DFT results

HSE06@PBE gives trizirconium tetranitride [I-43d] a computed Eg (direct) of 2.866 eV. Experiment gives Zr3N4 (cubic (c-Zr3N4), I-43d) a band gap of 1.6 eV.
DFT (PBEsol) gives β-lithium orthophosphate a computed Eg (direct) of 6.136 eV. As measured, Li3PO4 (Pnma) has an optical gap of 8.16 eV (single crystal, 293 K, optical absorption edge at K = 100 cm-1).